Within r2SCAN+rVV10, CuHgSeBr in Pmma, orthorhombic is found to have a mean Cu Bader volume of 15.2 Å^3, a mean Hg Bader volume of 25.9 Å^3, a mean Se Bader volume of 27.9 Å^3 and a mean Br Bader volume of 32.5 Å^3. Na6(PF6)F6 in P-1, triclinic was studied in r2SCAN, where its largest spin magnetic moment in an atom-centered sphere equals 0.43 μ_B. Within r2SCAN, ordered K0.25Na0.75F in Cmmm, orthorhombic is found to have an average volume per atom of 14 Å³ per atom. When ZnFe2O4 (Fd-3m) is measured, the volume is 10.74 Å³/atom (diffraction). Within r2SCAN+U, ZnFe2O4 in P3m1 is found to have an average volume per atom of 11 Å³ per atom. Within r2SCAN, ivsite (Na3(HSO4)(SO4)) is found to have an average Na Bader charge of 0.91 e, an average H Bader charge of 0.68 e, an average S Bader charge of 4.08 e and an average O Bader charge of -1.44 e. Within r2SCAN, Y3AgGa3Ge2 in P-62m is found to have an ε2 at 3 eV excluding the intraband (Drude) term of 19 and an ε2 at 5 eV excluding the intraband (Drude) term of 6.7. Y3Cu3Si in C2/m, monoclinic was studied in r2SCAN, where its N_4d(EF) of Y in states/(eV·Y atom) equals 1.00, its N_3d(EF) of Cu in states/(eV·Cu atom) equals 0.096 and its N_3p(EF) of Si in states/(eV·Si atom) equals 0.29. CsAlAs2O7 in P-1, triclinic was studied in r2SCAN, where its first-neighbor distance r(As–O) equals 1.65 Å, its first-neighbor distance r(Al–O) equals 1.90 Å and its first-neighbor distance r(Cs–O) equals 2.98 Å. ordered W0.5Mo0.5Te0.5S1.5 in P3m1, trigonal was studied in r2SCAN+rVV10, where its ε2 at 3 eV excluding the intraband (Drude) term equals 14 and its ε2 at 5 eV excluding the intraband (Drude) term equals 12. Yb2CrH6 in Fm-3m, cubic was studied in r2SCAN, where its local magnetic moment on Yb equals 0.24 μ_B and its local magnetic moment on Cr equals 1.15 μ_B. Within r2SCAN, Mn3IrSi in P213, cubic is found to have an average volume per atom of 14 Å³ per atom. NiAsO2 in R-3m, rhombohedral was studied in r2SCAN+U, where its formation energy from the elements equals -0.9 eV atom⁻¹. ordered Cs0.75Li0.25Sn in Cmcm, orthorhombic was studied in r2SCAN, where its occupation n_5p per Cs atom equals 6.0, its centroid of the occupied Cs 5p PDOS (E_VBM = 0) equals -9.89 eV, its occupation n_5s per Sn atom equals 1.6, its centroid of the occupied Sn 5s PDOS (E_VBM = 0) equals -6.17 eV, its occupation n_5p per Sn atom equals 3.0 and its centroid of the occupied Sn 5p PDOS (E_VBM = 0) equals -1.43 eV. Within r2SCAN, BaMg2In4Ga in R-3m is found to have a formation energy from the elements of -0.2 eV atom⁻¹. Y2Co(SO4)2(TeO3)2 in P-1 was studied in r2SCAN+U, where its effective density of states in the valence band at 300 K equals 4e+20 per cm³, its spacing between the uppermost valence band and the next one of like spin equals 0.15 eV and its separation of the valence-band edges of the two spin channels equals 0.14 eV. FeAsS in Pmn21 was studied in r2SCAN, where its largest spin magnetic moment in an atom-centered sphere equals 1.06 μ_B, its average spin splitting in the highest 1 eV of occupied states equals 0.079 eV, its average spin splitting in the lowest 1 eV of unoccupied states equals 0.066 eV, its maximum spin polarisation of the current equals 18 % and its energy difference E_non-AM − EAM between the most stable non-altermagnetic and altermagnetic orders equals 3.3 meV per magnetic atom.